In2AsBi (space group I-42d) | PET-MAD-S 1.6 (machine-learned potential) | volume: 32.9 Å³ per atom
cubic Bi1 Cu4 Pd1 (space group F4̄3m, No. 216), on the lattice of PdCu4Sb | r2SCAN-L | density of states within about 0.2 eV of the Fermi level: 0.390 states/eV per atom
Ba2CoGa (space group R3m), +1% uniaxial strain along [11-20] | PBEsol | lowest optical phonon at the zone centre (negative if imaginary): 35.61 cm⁻¹
rhombohedral Co1 Ni2 Pd1 (space group R3m, No. 160), +2.4% biaxial strain in the (0001) plane, other dimensions held | HISS (remark: doubtful: the cell isn't fully relaxed) | net magnetic moment: 1.01 μB per atom
orthorhombic Mn1 Pd5 (space group Cmmm, No. 65) | SevenNet-l3i5 (machine-learned potential) | volume: 15.2 Å³ per atom
KYSSe (space group R3m) | MACE-MPA-0 (machine-learned potential) | formation energy: -1.83 eV per atom
tetragonal strontium orthogermanate (space group I4/mmm, No. 139), +1% biaxial strain in the (001) plane | PET-MAD-S 1.6 (machine-learned potential) | energy relative to the unstrained cell: 1.700 meV/atom | mean in-plane stress, positive in tension: 2.055 GPa
Hg2AgInSe4 (space group I-42m) | PBEsol | shear modulus (Hill average): 14.39 GPa | Young's modulus (Hill average): 39.58 GPa | elastic constant C11: 63.64 GPa | elastic constant C12: 47.68 GPa | elastic constant C13: 47.45 GPa | elastic constant C33: 62.82 GPa
trigonal Co2 P2 Zr1 (space group P3̄m1, No. 164) | r2SCAN+rVV10 | volume: 13.8 Å³ per atom
tetragonal Al2 Fe3 Ga1 (space group P4/mmm, No. 123) | r2SCAN (remark: doubtful: it relaxed to a cell whose proportions differ from the given one's by over 8%) | lowest optical phonon at the zone centre (negative if imaginary): 100.9 cm⁻¹
tetragonal Al2 Ge1 N4 Zn1 (space group I4̄2m, No. 121) | r2SCAN (remark: without LO-TO splitting) | highest zone-center phonon frequency: 747 cm⁻¹
tetragonal As1 Li1 O4 Zn1 (space group I4̄, No. 82) | PET-OMAD-S+D3(BJ) (machine-learned potential) | elastic constant C44: 33.31 GPa | Poisson's ratio (Hill average): 0.352 | longitudinal speed of sound in a polycrystal: 4.619 km/s | transverse speed of sound in a polycrystal: 2.207 km/s | elastic Debye temperature: 317.8 K
gamma-titanium aluminide, -3% uniaxial strain along [001], other dimensions held | BEEF-vdW (remark: without LO-TO splitting) | highest zone-center phonon frequency: 334 cm⁻¹
monoclinic Ge4 S2 Se1 Te1 (space group Cm, No. 8), at 1 GPa | HSE06 | calculated smallest direct gap: 0.468 eV
W2AlRh (space group Pmm2) | r2SCAN | volume: 15.0 Å³ per atom
tetragonal Ag4 Br1 Cl3 (space group I4̄2m, No. 121), +0.75% uniaxial strain along [001] | PBEsol (remark: doubtful) | mean electronic relative permittivity: 4.417 | long-wavelength refractive index (mean over directions): 2.102
monoclinic Cr1 Ir3 (space group P2/m, No. 10) | HSE06 (remark: not the ground state) | net magnetic moment: 0.00 μB per atom
chalcopyrite-type CuPN₂, -0.8% biaxial strain in the (110) plane | r2SCAN+D3(BJ) | volume: 9.4 Å³ per atom
monoclinic Ge2 Se6 Sn1 (space group C2/c, No. 15) | evGW0@r2SCAN | calculated smallest direct gap: 2.465 eV
Fr2NbSeI5 (space group I4mm) | HSE06 | volume: 45.6 Å³ per atom
Mg2Sc3TiC2Sn2 (space group Fmmm) | SevenNet-0 (machine-learned potential) | volume: 17.6 Å³ per atom
MnFe3 (space group Pm-3m) | HSE06 | calculated band gap: 0.00 eV
orthorhombic Cu1 Ni1 (space group Amm2, No. 38), on the lattice of RhCu | r2SCAN+rVV10 | calculated band gap: 0.00 eV
tetragonal cadmium gallium selenide (space group P4̄2m, No. 111), on the lattice of ZnGa2Se4 | LDA | calculated smallest direct gap: 1.017 eV [measured: unstrained CdGa2Se4 (thiogallate, I-4): smallest direct gap 2.32 eV (300 K, allowed transition, optical)]
orthorhombic Sn1 Ta5 (space group Cmmm, No. 65) | r2SCAN (remark: without LO-TO splitting) | highest zone-center phonon frequency: 211 cm⁻¹
beta-tin (space group I4₁/amd, No. 141), +1% biaxial strain in the (110) plane | HSE06 | volume: 27.7 Å³ per atom [measured: unstrained Sn (I41/amd): volume 27.05 Å³/atom (diffraction)]
rhombohedral Au1 Lu1 O2 (space group R3̄m, No. 166) | HSE06 (remark: doubtful: two programs disagree under PBEsol) | calculated band gap: 3.62 eV
rhombohedral Br6 Cu2 Sn1 (space group R3̄, No. 148) | PET-MAD-S 1.6+D3(BJ) (machine-learned potential) | elastic constant C44: 5.09 GPa | Poisson's ratio (Hill average): 0.267
MoWTe4 (space group Pmm2) | HSE06 | calculated band gap: 1.40 eV
tetragonal Ge1 Sb1 V1 (space group I4mm, No. 107), on the lattice of VGeAs | PBEsol+DMFT | largest lasting moment of a d shell in the paramagnet: 0.155 μB | largest instantaneous moment of a d shell: 1.850 μB | mass enhancement of the quasiparticles: 1.209
tetragonal Al2 Cd1 Co3 (space group P4/mmm, No. 123) | AM05 | density of states within about 0.2 eV of the Fermi level: 0.544 states/eV per atom
orthorhombic Cr1 Ir1 Te1 (space group Cmcm, No. 63) | HSE12 | calculated band gap: 0.00 eV